ScGaAl2N4 in P-42m, +1.5% equibiaxial strain in (001); DD-PBE0; calculated bandgap energy 4.3 eV
PdNi2Zn in P4/mmm; DFT-r2SCAN (remark: without LO-TO splitting); maximum zone-center phonon frequency (no LO-TO splitting) 256 cm-1
CdSe (cadmium selenide) in Fm-3m, +2.4% equibiaxial strain in (110); vdW-DF-cx; average DOS within approximately ±0.2 eV of the Fermi level 0.236 states/eV per atom; mean carrier speed at the Fermi energy 3.913 10⁵ m/s; strain energy E_s 8.477 meV atom⁻¹; direction-averaged in-plane stress σ_ip (positive for tension) 2.478 GPa
wolframite-type GaTaO4 in P2/c, -2.4% biaxial strain in the (001) plane; GW (G0W0@HSE06); calculated bandgap energy 5.8 eV [experiment: unstrained GaTaO4 (P2/c): band gap = 4.61 eV (powder, diffuse reflectance)]